DFT results

Pt₃Co₄Fe₃ (P3m1) was studied in r²SCAN (remark: doubtful: it includes the strain energy of another functional's geometry), where its heat of formation equals 0.00 eV/atom. GaRe₂C (C2/m) was studied in PBEsol, where its density of states within about 0.2 eV of the Fermi energy equals 0.537 states/eV per atom and its total energy with respect to the P63/mmc structure equals -14.72 meV per atom. Within r²SCAN, Al₅Rh (P4/mmm) is found to have a C33 of 148.5 GPa, a C44 of 51.67 GPa, an isotropic Poisson ratio (VRH) of 0.312, a longitudinal sound velocity vl (polycrystalline) of 6.439 km/s, a S-wave velocity of the polycrystalline material of 3.365 km/s and a Debye characteristic temperature from elastic data of 452.6 K. C₃H₅AuFN (P2₁/m) was studied in rVV10, where its volume per atom equals 10.6 A^3/atom. Al₈P₂As₄BiSb (I4̄2m) (in the Ga₈P₂As₄BiSb lattice) was studied in HSE06, where its calculated band gap Eg equals 1.42 eV. Ni₂PdPtSiGe₃ (Pm) was studied in optB88-vdW, where its density of states within about 0.2 eV of the Fermi energy equals 0.348 states/eV per atom. Within HSE06, CuMoO4 (P2/c) is found to have a largest local spin magnetic moment μ_spin of 0.782 Bohr magnetons. LiAcFeH6 (P3m1) (-1% uniaxial strain along [0001]) was studied in HSE06, where its volume per atom equals 9.8 A^3/atom. Co₈W₃Mn (P4̄m2) was studied in PBEsol, where its calculated band gap Eg equals 0.00 eV. Al₃AgNiCo (I4/mmm) (I4/mmm configuration, 100% heteroatomic pairs) was studied in HSE06 (remark: doubtful: it includes the strain energy of another functional's geometry), where its heat of formation equals -0.35 eV/atom. C₂HgN₂Se₂ (C2/m) (under 0.5 GPa) was studied in HSE06+D3, where its calculated Eg (direct) equals 3.091 eV and its reciprocal of the direction-averaged inverse hole effective mass equals 1.034 m_0. La₄SbP₂Se (P2/m) was studied in HSE06, where its calculated band gap Eg equals 0.00 eV. Ag3Mn3VS8 (R-3m) (-0.75% biaxial strain in the (0001) plane) was studied in HSE06, where its net magnetization equals 0.87 Bohr magnetons per atom. Within MS-PBEl, Mo₂TaS₄ (C2/m) is found to have a heat of formation of -0.61 eV/atom. BaRh3Zn2 (P6/mmm) was studied in PET-OMat-S (machine-learned potential), where its VRH shear modulus G equals 45.82 GPa, its E_VRH equals 119.9 GPa, its C11 equals 157.7 GPa, its C12 equals 77.38 GPa, its C13 equals 71.55 GPa and its C33 equals 182.7 GPa. When OsO4 (C2) at ambient pressure is measured, the volume is 16.43 Å³/atom (diffraction). OsO₄ (I4̄2m) (under 2 GPa) was studied in rev-vdW-DF2, where its volume per atom equals 14.3 A^3/atom. Within r²SCAN+D3(BJ), ordered In₀.₈₇₅Ga₀.₁₂₅Se₀.₅S₀.₅ (P3m1) ((0001) in-plane biaxial strain of -1.5%) is found to have a volume per atom of 26.8 A^3/atom. Within PBEsol, CoNi8CuSn2 (P3m1) is found to have a net magnetization of 0.26 Bohr magnetons per atom. Within OFR2, CuInSb (F4̄3m) is found to have a calculated band gap Eg of 0.00 eV. ordered HfSn₀.₅Si₀.₅O₄ (P2/m) was studied in r²SCAN, where its calculated Eg (direct) equals 2.973 eV. Within optPBE-vdW, Ga₂Cu₂Ca₂Ba (R3̄m) is found to have a volume per atom of 27.0 A^3/atom. Within r²SCAN, MgPbSe₂ (Pmmn) (applied [010]–[100] shear of +1.5%) is found to have a calculated band gap Eg of 1.29 eV. Co₂Ru₄NbAl (Pmm2) was studied in RPA@r²SCAN, where its heat of formation equals -0.09 eV/atom. Within r²SCAN, RhIrCr₆ (Pm3̄) ((001) in-plane biaxial strain of +1%) is found to have a volume per atom of 12.3 A^3/atom. MoNi4Cu (I422) was studied in r²SCAN, where its mass per unit volume equals 8.804 g cm⁻³, its mean nearest-neighbor separation equals 2.330 Å, its unit cell dimension a equals 5.464 Å, its c-axis lattice parameter equals 4.982 Å and its avg. NN distance at the Ni site (5 neighbors) equals 2.401 Å. BiCd₃Cl₃ (Pm) was studied in vdW-DF3-opt2 (remark: doubtful: the cells may differ in a second way, such as a distortion that only some of them made, so their differences needn't come from the stated change), where its volume per atom equals 31.3 A^3/atom. Pb₆S₂SeTe₃ (C2/m) ((001) in-plane biaxial strain of +0.75%) was studied in WC, where its volume per atom equals 29.9 A^3/atom. Within rVV10, ordered WReS₃.₅Te₀.₅ (Pm) is found to have a volume per atom of 19.4 A^3/atom. Within HSEsol, NiCs₂F₄ (I4/mmm) is found to have a VRH shear modulus G of 17.74 GPa, an E_VRH of 45.92 GPa, a highest Γ-point phonon frequency of the simulation cell of 446.4 cm-1, a largest local spin magnetic moment μ_spin of 1.772 Bohr magnetons, an isotropic Poisson ratio (VRH) of 0.294 and a longitudinal sound velocity vl (polycrystalline) of 3.384 km/s. YBr3 (R-3) was studied in LDA, where its bulk modulus B equals 14 GPa. In the lab, unstrained MoFeBa2O6 (Fm-3m) shows a saturation moment per atom of 0.37 μB (polycrystal, 8 K, SQUID magnetometry). double perovskite MoFeBa₂O₆ ((110) in-plane biaxial strain of -1.6%) was studied in SOGGA, where its net magnetization equals 0.40 Bohr magnetons per atom. VRuLaSi₂ (I4̄m2) was studied in PET-OMat-S (machine-learned potential), where its VRH shear modulus G equals 14.40 GPa, its E_VRH equals 41.48 GPa, its C11 equals 172.9 GPa, its C12 equals 85.95 GPa, its C13 equals 88.50 GPa and its C33 equals 174.6 GPa.